Simulation summary

| Formula | Space group | System | Functional | Remark | Result | lab value |
|---|---|---|---|---|---|---|
| Ba2O9SrTi3 | P-3m1 | -1% uniaxial strain along [11-20] | GGA-PBE | - | mean transverse strain 0.232 % | - |
| Na2CoSnO4 | C2/m | - | PET-OMat-S (machine-learned potential) | - | volume 11.8 Å³/atom | - |
| Ga2SeTe | P-6m2 | +2.4% biaxial strain in the (0001) plane, other dimensions held | PBE+D3(BJ) | without LO-TO splitting | highest zone-center phonon 282 cm-1 | - |
| fluorite-type stannic oxide | - | - | CHGNet 0.3.0 (machine-learned potential) | - | volume 11.4 Å³/atom | SnO2 (P42/mnm): volume 11.92 Å³/atom (diffraction) |